Calculated properties

Task: estimate the r2SCAN result for tetragonal Tl2CdGeSe4(001) (space group I-42m) (16.7 Å film).
Answer: calculated band gap 0.0 eV
Experimentally, bulk Tl2CdGeSe4 (I-42m) has a band gap of 1.52 eV (polycrystal, 300 K, optical absorption).